Computed values

## iron monoboride [Pnma, orthorhombic]
LAK results
total magnetic moment per atom: 1.06 Bohr magnetons per atom
lab value: saturation moment per atom = 0.56 μB (FeB type, bulk magnetic measurements)

## ordered MnSe0.5Te0.5 [Cm, monoclinic], biaxially strained by +2% in the (010) plane
AM05 results
total magnetic moment per atom: 0.00 Bohr magnetons per atom

## Co [Fm-3m], spins ferromagnetic
DFT-r2SCAN results
total magnetic moment per atom: 1.81 Bohr magnetons per atom
lab value: Co (fcc, Fm-3m): saturation moment per atom = 1.7 μB (approximate value)

## RuNbO4 [Cmmm, orthorhombic], biaxially strained by +0.8% in the (100) plane
LAK results
total magnetic moment per atom: 0.17 Bohr magnetons per atom

## hexagonal FeGe [P6/mmm], +3.6% shear strain between [0001] and [1-100]
RPBE results
total magnetic moment per atom: 0.66 Bohr magnetons per atom
lab value: unstrained FeGe (cubic B20, P213): saturation moment per atom = 0.5 μB

## MnMoGe2 [P21]
DFT (LDA) results
total magnetic moment per atom: 0.56 Bohr magnetons per atom

## Ta4OsFe2Ir [R-3m, rhombohedral], -3.6% [0001] uniaxial strain, lateral dimensions fixed
PW91 results
total magnetic moment per atom: 0.44 Bohr magnetons per atom

## Rb2MnTe2 [Ibam, orthorhombic], at 8 gigapascals
DFT-PBE results
total magnetic moment per atom: 1.00 Bohr magnetons per atom

## Cs2Ni2Si2O7 [P-31m, trigonal]
DFT-r2SCAN results
total magnetic moment per atom: 0.00 Bohr magnetons per atom

## HfVO4 [Pmn21, orthorhombic]
DFT (LDA) results
remark: doubtful
total magnetic moment per atom: 0.16 Bohr magnetons per atom

## VWO5 [Pmma, orthorhombic]
DFT-PBE results
total magnetic moment per atom: 0.12 Bohr magnetons per atom

## VReS4 [P-6m2, hexagonal], keeping the MoReS4 lattice
DFT (LDA) results
total magnetic moment per atom: 0.00 Bohr magnetons per atom

## AgCo3 [Pm-3m, cubic], keeping the RhCo3 lattice
DFT-PBEsol results
total magnetic moment per atom: 1.29 Bohr magnetons per atom

## MnTiO3 [R3c], -3% biaxial strain in the (0001) plane
DFT-r2SCAN results
total magnetic moment per atom: 0.00 Bohr magnetons per atom

## CaCu5-type YNi5, biaxially strained by +1% in the (0001) plane
DFT-PBE results
total magnetic moment per atom: 0.24 Bohr magnetons per atom

## Hf3V2Se8Te2 [P3m1, trigonal]
PBE+D3(BJ) results
total magnetic moment per atom: 0.15 Bohr magnetons per atom